Within vdW-DF3-opt1, AgPd5 in P4/mmm is found to have an average volume per atom of 15.1 Å³ per atom.

TaAl5 in Cm was studied in DFT-LDA, where its average volume per atom equals 15.7 Å³ per atom.

Pd7Mn in Fm-3m was studied in DFT (PBEsol) (remark: not the ground state), where its average volume per atom equals 14.5 Å³ per atom.

Within SG4, Cs2RbMg3H9 in R-3m (-3% uniaxial strain along [11-20]) is found to have an average volume per atom of 15.3 Å³ per atom.

ordered NbAs0.25P0.75 in Pmm2 was studied in HSE06 hybrid DFT, where its average volume per atom equals 16.0 Å³ per atom.

Within PET-OMat-S (machine-learned potential), CaHgZn2Te4 in I-4 is found to have an average volume per atom of 34.8 Å³ per atom.

Within HSE06 hybrid DFT, BeCa3N2O in P4/mmm is found to have an average volume per atom of 14.2 Å³ per atom.

Within DFT (PBEsol), Nb2AlLuO8 in Cm is found to have an average volume per atom of 13.3 Å³ per atom.

Within PBEsol+SOC, Zr2MoAu in Fm-3m is found to have an average volume per atom of 18.5 Å³ per atom.

Within DFT-LDA, ZnCuAuPt in Pmmm is found to have an average volume per atom of 13.7 Å³ per atom.

Within DFT-LDA, cubic boron arsenide (+1.6% uniaxial strain along [110]) is found to have an average volume per atom of 13.5 Å³ per atom. Experiment gives unstrained BAs (F-43m) a volume of 13.63 Å³/atom (diffraction).

Within r2SCAN meta-GGA, Al2CuPtTi2 in P-6m2 is found to have an average volume per atom of 14.9 Å³ per atom.